When YSn2 (Cmcm) is measured, the formation enthalpy is -195 kJ/mol (give or take 0.043, at room temperature, by calorimetry). rev-vdW-DF2 predicts that YSn2 (Cmcm) has a formation enthalpy of -0.67 eV atom⁻¹.

r2SCAN+rVV10 gives CaGeTe₂ (R3̄m, No. 166) a formation enthalpy of -0.90 eV atom⁻¹.

r2SCAN+rVV10 predicts that NbTeOF7 (Cm) has a formation enthalpy of -2.75 eV atom⁻¹.

r2SCAN+rVV10 gives Sc2BiTe (Pbcm) a formation enthalpy of -1.13 eV atom⁻¹.

DFT (LDA) gives Ba3Nd2F12 (P-6) a formation enthalpy of -4.20 eV atom⁻¹.

r2SCAN+rVV10 predicts that Si2TeS (P21) has a formation enthalpy of -0.24 eV atom⁻¹.

DFT-r2SCAN gives Na₂InAlSn₄ (C2, No. 5) a formation enthalpy of -0.18 eV atom⁻¹.

DFT-r2SCAN predicts that Sc₃C₄ (P4/mnc, No. 128) has a formation enthalpy of -0.44 eV atom⁻¹.

r2SCAN+U gives LaPrGd2Cu2TiO10 (P21) a formation enthalpy of -3.03 eV atom⁻¹.

r2SCAN+U predicts that Ba₂SrCoO₄(O₂) (P1̄, No. 2) has a formation enthalpy of -2.19 eV atom⁻¹.

HSEsol gives Cu₄CdZnO₈ (I4̄, No. 82) a formation enthalpy of -0.66 eV atom⁻¹.

DFT-r2SCAN predicts that MgHgS₂ (P4̄m2, No. 115) has a formation enthalpy of -0.92 eV atom⁻¹.